MACE-MPA-0 (machine-learned potential) predicts that IrPdGeSi in #6 (+1.2% biaxial strain in the (100) plane) has an energy relative to the unstrained cell of 3.671 meV/atom and a mean in-plane stress, positive in tension of 3.120 GPa.
DFT (PBE) predicts that Sc3YIn2N6 in #12 (remark: doubtful: it includes the strain energy of another functional's geometry) has an energy of formation of -1.09 eV/atom.
DFT (PBEsol) predicts that AgCrF3 in #140 (spins alternating (101) planes) has a density of states within about 0.2 eV of the Fermi level of 0.314 states/eV per atom, a spin polarisation near the Fermi level of -69.91 %, a largest spin moment on one atom of 3.510 μB and an energy relative to the ferromagnetic start of 138.0 meV per Cr atom.
r2SCAN+SOC predicts that WC-type NbN has a density of states within about 0.2 eV of the Fermi level of 0.082 states/eV per atom.
SevenNet-l3i5 (machine-learned potential) gives InAlPAs in #160 (-1.5% biaxial strain in the (0001) plane, other dimensions held) an energy relative to the unstrained cell of 5.010 meV/atom and a mean in-plane stress, positive in tension of -2.228 GPa.
PET-OMat-S (machine-learned potential) predicts that Fe2Co3Pd3 in P-4m2 (remark: without LO-TO splitting) has a top optical phonon of 241 cm-1.
Experimentally, unstrained Tl2SnCl6 (Fm-3m) has a volume of 27.53 Å³/atom (diffraction). DFT (PBE) predicts that Tl2SnCl6 in #225 (-0.8% biaxial strain in the (110) plane) has a volume of 29.9 Å³/atom.
DFT (r2SCAN) gives Hf2TaC3 in C2/m (C2/m order with 50% unlike pairs) a volume of 11.9 Å³/atom.
r2SCAN+rVV10 gives AlBAs2 in #164 a density of states within about 0.2 eV of the Fermi level of 0.288 states/eV per atom.
Experimentally, unstrained MnNi3 (Pm-3m) has a volume of 11.60 Å³/atom (diffraction). DFT (PBE) predicts that Cu3Au-type MnNi3 (+2% uniaxial strain along [111]) has a volume of 11.5 Å³/atom.
PBE+U gives EuRh6Pb6 in #63 a net moment of 0.54 μB/atom.
PBE+U predicts that Mn2AlO3F in #62 has a largest spin moment on one atom of 4.650 μB.